Q: What does r2SCAN give for In4N2PAs (I-4, No. 82) (biaxial ε∥ = +3%, (001) plane)?
A: The lattice constant a is 5.695 Å, the lattice constant c is 10.32 Å, the density is 5.885 g/cm³, the mean distance to the nearest neighbour is 2.305 Å, the shortest distance from In to its first shell of neighbours is 2.204 Å and the longest distance from In to its first shell of neighbours is 2.211 Å.

Q: What does r2SCAN give for CaMoSe4 (I4_1/a, No. 88) (same cell size and shape as SrMoSe4)?
A: The calculated smallest direct gap is 0.526 eV.

Task: estimate the PBEsol result for Mg5Se2Te3 (I-4m2, No. 119) (+1.6% strain along the [001] axis, no transverse cell relaxation).
Answer: static dielectric constant 8

Q: What does r2SCAN give for W2Nb2Si3Ge (Pm, No. 6)?
A: The electron-phonon coupling constant λ is 0.515 and the electrons' mean free path at 300 K is 5.602 nm.

Task: estimate the PBEsol result for LuTi2Ga4 (I4/mmm) (+2.4% uniaxial strain along [001]).
Answer: volume 17 Å³ per atom

Q: What does HSE06 give for Sr2FeO2F2 (I4/mmm)?
A: The net magnetic moment is 0.6 μB per atom.

Task: estimate the rVV10 result for Pb2SBr2 (R-3m, No. 166).
Answer: mean electron effective mass 0.28 electron masses

Q: What does r2SCAN give for Ag2CdGeTe2Se2 (C2, No. 5) (biaxial ε∥ = -1.5%, (100) plane)?
A: The lattice constant a is 13.96 Å, the lattice constant b is 6.042 Å, the lattice constant c is 6.015 Å, the density is 5.849 g/cm³, the mean distance to the nearest neighbour is 2.543 Å and the shortest distance from Ag to its first shell of neighbours is 2.629 Å.

Q: What does HSE06 give for CaBiSe3 (C2/m)?
A: The calculated band gap is 1.7 eV.

Task: estimate the PET-OMat-S+D3(BJ) (machine-learned potential) result for Ga2TeS (R3m, No. 160).
Answer: shear modulus (Hill average) 16.02 GPa, Young's modulus (Hill average) 40.48 GPa, elastic constant C11 80.92 GPa, elastic constant C12 21.60 GPa, elastic constant C13 9.67 GPa and elastic constant C33 36.09 GPa

Q: What does rev-vdW-DF2 give for Na2InSbI3Br3 (P1, No. 1)?
A: The calculated band gap is 1.5 eV.

Q: What does PBEsol+D3 give for Bi3O4Br (P4/mmm, No. 123)?
A: The volume is 18 Å³ per atom.
Experimentally, Bi3O4Br (Pnna) has a volume of 19.23 Å³/atom (diffraction).